Simulation summary

Mg4SSe2Te (space group Ama2, No. 40) was studied in N12, where its average volume per atom equals 26.3 Å³ per atom. Within PET-OMat-S (machine-learned potential), GdPdAl (space group Pnma) is found to have an average volume per atom of 20.6 Å³ per atom. La2Ru4GeSb3 (space group P-4m2, No. 115) was studied in mBEEF, where its average volume per atom equals 20.5 Å³ per atom. Within rev-vdW-DF2, TaPCl (space group Cm, No. 8) ((001) biaxial strain, ε = -2%) is found to have an average volume per atom of 18.8 Å³ per atom. Within r²SCAN+rVV10, Si6C5Sn (space group P3m1) (at 0.5 GPa) is found to have an average volume per atom of 12.6 Å³ per atom. CoIrAl (space group F-43m, No. 216) was studied in r²SCAN, where its average volume per atom equals 15.9 Å³ per atom. V7Co (space group Im-3m, No. 229) was studied in PET-OMat-S (machine-learned potential), where its average volume per atom equals 12.9 Å³ per atom. Within PET-MAD-S 1.6 (machine-learned potential), In2PAs (space group P4/mmm) is found to have an average volume per atom of 21.9 Å³ per atom. Within r²SCAN, CaY2ZrO6 (space group R3) is found to have an average volume per atom of 14.1 Å³ per atom. Within GGA-PBEsol, W4Ta3ReSn4 (space group Amm2, No. 38) is found to have an average volume per atom of 19.1 Å³ per atom. Na2BeGeAs2 (space group P3m1, No. 156) was studied in GGA-PBEsol, where its average volume per atom equals 21.2 Å³ per atom. Within GGA-PBEsol, anatase HfO2 (space group I41/amd) (remark: doubtful) is found to have an average volume per atom of 13.8 Å³ per atom. Measurements on HfO2 (P21/c) find a volume of 11.53 Å³/atom (diffraction).